1. MgAgP (P4/nmm): PBEsol mean atomic volume 17.3 Å^3/atom
2. NiW3B4 (Cm): r2SCAN mean atomic volume 10.0 Å^3/atom
3. In3Al2As4Sb (R3m): PET-MAD-S 1.6 (machine-learned potential) mean atomic volume 27.3 Å^3/atom
4. BaAg2SiSe4 (I-42m), +1% equibiaxial strain in (001): r2SCAN mean atomic volume 26.5 Å^3/atom
5. 3R-LaCuO2, +2.4% equibiaxial strain in (0001): r2SCAN+D3(BJ)-ATM+SOC mean atomic volume 18.5 Å^3/atom; vs expt.: unstrained LaCuO2 (R-3m): volume 18.10 Å³/atom (diffraction)
6. YTi3Al8 (R3m): LDA mean atomic volume 16.4 Å^3/atom
7. hexagonal WC (P-6m2), under uniaxial strain of +0.8% in the [0001] direction: optPBE-vdW mean atomic volume 10.7 Å^3/atom; vs expt.: unstrained WC (P-6m2): volume 10.32 Å³/atom (diffraction)
8. layered perovskite K2SrTa2O7, under 6 GPa: PET-OMAD-S (machine-learned potential) mean atomic volume 13.5 Å^3/atom; vs expt.: K2SrTa2O7 (I4/mmm) at ambient pressure: volume 14.42 Å³/atom (diffraction)